Simulation summary

compound  symmetry  system  expt.  method  remark  result
HfNbSnS6  P312  -  -  MS0  -  calculated band gap E_g 0.00 eV
Hf₂SrBaO₆  Pm  -  -  DFT (LDA)  doubtful  harmonic mean of the directional hole effective masses 4.445 mₑ
beta-MoB2  R-3m  Sc substituting for Mo, 1 in 8  -  BEEF-vdW  -  substitution energy -0.56 eV
Au5Ag4Al  P4/mmm  Tl substituting for Al, 1 in 4  -  DFT-r2SCAN  -  substitution energy 2.27 eV
MgS  F4̄3m  neutral S self-interstitial (Sᵢ), 54-atom supercell, Mg-rich conditions  -  r²SCAN+D3(BJ)  doubtful: it includes the strain energy of another functional's geometry  formation enthalpy 4.86 eV
BiAgOSe  P4/nmm  neutral missing Se atom (VSe), 32-site supercell  undoped BiAgOSe (P4/nmm): band gap = 0.96 eV (powder, optical characterization)  MN12-SX  -  calculated largest energy gap near the Fermi level 0.898 eV; calculated energy gap between occupied and unoccupied states 0.898 eV
NbTa₂Ge₂  P4/mbm  -  -  SevenNet-0 (machine-learned potential)  -  min. optical phonon freq. at Γ (imag. as negative) 57.06 cm⁻¹
TaTiHf₂N  P4/mmm  Zr-for-Hf substitution (ZrHf), 1/12 substitution  -  DFT-HSE06  -  DOS within ~0.4 eV of E_F 0.485 states/eV per atom
Al₃CuPd₂  P3̄m1  (112̄0) slab, film 4.3 angstroms in thickness  -  DFT-r2SCAN  -  mean nearest-neighbour (NN) spacing 2.567 angstrom; extent of the slab's atomic coordinates along the surface normal 2.155 angstrom; separation of the closest pair of atoms 2.560 angstrom
In₃Ag₃Mg  R3̄  (0001) slab, film 11.1 angstroms in thickness  -  DFT-PBEsol  doubtful  DOS within ~0.2 eV of E_F 0.365 states/eV per atom
W₄C₃  R3̄m  -  -  DFT-HSE06  -  DOS within ~0.2 eV of E_F 0.373 states/eV per atom
SrCa2Au3  P4/mmm  (110) surface, 10.3 Å film  -  HISS  -  DOS within ~0.2 eV of E_F 0.570 states/eV per atom
InBa₂O₃F  P4/nmm  -  -  MACE-MPA-0 (machine-learned potential)  -  cell volume per atom 18.2 Å^3/atom
MoReS3Te  Pm  sheet, 1 layer  -  HSE06+D3(BJ)  doubtful  work function φ 3.90 eV
Zn₄SSeTe₂  Amm2  -  -  DFT-PBEsol  -  volumetric mass density 5.375 g/cm3; mean nearest-neighbour (NN) spacing 2.447 angstrom; cell parameter a 4.101 angstrom; unit-cell edge length b 8.203 angstrom; cell parameter along the c axis 11.53 angstrom; average nearest-neighbor distance around Zn (CN = 4) 2.510 angstrom
Co₂ZrMg  Fm3̄m  -  -  PET-OMat-S (machine-learned potential)  -  formation energy per atom -0.19 eV/atom
Zn₇SSe₆  Imm2  neutral missing Zn atom (VZn) (site 3 of 4), relative to the pure elements, supercell of 28 atoms  -  DFT (LDA)  doubtful: it includes the strain energy of another functional's geometry  formation enthalpy 3.45 eV
InSbSe₃  -  two-dimensional (2D) nanosheet  -  HISS  -  E_vac − E_VBM 5.73 eV
CoAuSn6  R-3  Ni substituting for Co, 1 in 4  -  SevenNet-l3i5 (machine-learned potential)  -  substitution energy -0.35 eV
NbV2Ga2  P4/mbm  -  -  DFT (LDA)  -  DOS within ~0.4 eV of E_F 0.623 states/eV per atom
Rb2Mn3S4  C2/m  -  -  DFT-HSE06  not the ground state  calculated largest energy gap near the Fermi level 2.261 eV; calculated energy gap between occupied and unoccupied states 2.261 eV; maximum site-projected spin moment 4.442 μ_B
AsP  P2₁/m  two-dimensional (2D) nanosheet, layer count 1  -  HSE06+D3(BJ)  doubtful: it includes the strain energy of another functional's geometry  formation energy per atom 0.26 eV/atom
Ni₂ScSb  P6₃/mmc  -  -  DFT-r2SCAN  -  DOS within ~0.2 eV of E_F 0.646 states/eV per atom
ordered ZnS₀.₁₂₅Se₀.₈₇₅  R3m  neutral missing Se atom (VSe) (site 5 of 7), relative to the pure elements, supercell of 48 atoms  -  DFT-r2SCAN  -  formation enthalpy 3.87 eV
NiPd₂Pt₂Fe₅  P4mm  (1 1 0) slab, film 3.7 angstroms in thickness  -  DFT-PBEsol  -  total magnetic moment per atom 1.79 μ_B/atom
In5Al3As8  Cm  -  -  DFT-HSE06  -  calculated largest energy gap near the Fermi level 1.147 eV; calculated energy gap between occupied and unoccupied states 1.147 eV
ZnP2  Pna21  -  ZnP2 (P41212): band gap = 2.14 eV (300 K, indirect absorption edge)  DFT-HSE06  -  calculated band gap E_g 2.20 eV
Ta₃Zr₂Ge₄  P2₁/c  (0 1 0) slab, film 3.5 angstroms in thickness  -  DFT-r2SCAN  -  DOS within ~0.2 eV of E_F 0.860 states/eV per atom
AlNi₄  -  (001) slab, thickness ≈ 7 Å, Mo substituted for the outermost Al  -  DFT-PBEsol  -  work function φ 4.93 eV
Ru₅WSc₄  P4/mmm  (1 1 0) slab, film 8.9 angstroms in thickness  -  DFT-PBEsol  -  calculated band gap E_g 0.00 eV
Ag₃FrS₂  P3̄m1  P-for-S substitution (PS), 1/12 substitution  -  r²SCAN+D3(BJ)-ATM  -  total magnetic moment per cell 0.989 μ_B; maximum site-projected spin moment 0.270 μ_B
ZnPbS₂  P3m1  neutral missing Pb atom (VPb) (4-fold site), 32-site supercell  -  DD-RSH-CAM  doubtful: the moment doesn't fit the electron count, so bands are partly filled on this k-mesh  calculated largest energy gap near the Fermi level 0.879 eV; calculated energy gap between occupied and unoccupied states 0.000 eV; total magnetic moment per cell 1.5 μ_B; maximum site-projected spin moment 0.176 μ_B